We ran rev-vdW-DF2 on SnGeTeSe (space group Pm, monoclinic) and found that its ΔE_mix vs. Pmn21 SnGeSe2 and Pmn21 SnGeTe2 is 14.87 meV atom⁻¹.

When Zr3Ru3VSi2 (space group P-62m, hexagonal) is calculated with vdW-DF-C09, the calculated energy band gap is 0.00 eV.

When a (100)-oriented surface of RuCoGeSi (space group P2_1, monoclinic) (slab thickness = 4.6 Å) is calculated with DFT (PBEsol), the avg. NN distance r_NN is 2.348 angstrom, the vertical distance between the film's topmost and bottommost nuclei is 3.586 angstrom and the minimum distance between any two atoms is 2.319 angstrom.

When Ta3NbO10 (space group Cm) is calculated with optB86b-vdW, the calculated energy band gap is 1.92 eV.

We ran DFT-LDA on the (001) surface of Ni2Cu5 (space group C2/m) (14.9 Å film) (remark: doubtful: it includes the strain energy of another functional's geometry) and found that its surface energy per unit area is 2.36 J m-2.

We ran LAK on neutral V_O in ZrO2 (space group P4_2/nmc, tetragonal) (24-atom supercell, Zr-rich conditions) (remark: doubtful: it includes the strain energy of another functional's geometry) and found that its formation enthalpy is 0.54 eV.

We ran PBE+D3(BJ) on Br_Te in ZrTe2 (space group P-3m1, trigonal) (biaxial ε_∥ = -0.75% on (0001), doping level 1/18) and found that its electronic DOS in a window of about ±0.4 eV centered on the Fermi energy is 0.371 states/eV per atom.

We ran DFT (PBEsol) on Si_Ge (site 1 of 2) in LiGe (space group I4_1/amd, tetragonal) (16.7% Si substitution) and found that its a-axis length is 3.993 angstrom, its unit-cell parameter c is 22.77 angstrom, its average of the 12 shortest interatomic distances from the doping site is 2.745 angstrom and its relative change in mean atomic volume is -1.569 %.

We ran DFT (PBEsol) on a (010)-oriented surface of InTe (space group C2/m, monoclinic) (slab thickness = 8.9 Å) and found that its avg. NN distance r_NN is 2.828 angstrom, its vertical distance between the film's topmost and bottommost nuclei is 9.830 angstrom and its minimum distance between any two atoms is 2.804 angstrom.

We ran PET-OMAD-S (machine-learned potential) on alpha-Sn and found that its frequency of the highest optical mode at Γ in the computed cell is 183.2 1/cm.

When Pb_Ga in GaAl3P2As2 (space group Pm, monoclinic) (sublattice concentration 1/4) is calculated with MACE-MPA-0 (machine-learned potential), the substitution energy is 1.71 eV.

We ran DFT (PBEsol) on LiCa4B3N6 (space group Im-3m, cubic) and found that its V/N is 12.5 Å³/atom. Measurements on LiCa4B3N6 (Im-3m) find a volume of 12.86 Å³/atom (diffraction).

When Co_Fe in collapsed tetragonal CaFe2As2 (sublattice concentration 1/10) is calculated with MACE-MPA-0 (machine-learned potential), the substitution energy is -0.31 eV.

We ran DFT (PBE) on neutral V_O (site 2 of 5) in In2GeSiO7 (space group Cm, monoclinic) (33-site supercell) and found that its calculated largest energy gap near the Fermi level is 2.010 eV and its calculated HOMO-LUMO gap is 2.010 eV.

When a 2D sheet of BiSbI5Br is calculated with DFT (PBE), the calculated energy band gap is 2.33 eV.

We ran PET-OMAD-S+D3(BJ) (machine-learned potential) on neutral H_i in tungstenite (WS2) (space group P6_3/mmc, hexagonal) (24-atom supercell, W-rich conditions) and found that its formation enthalpy is 0.84 eV.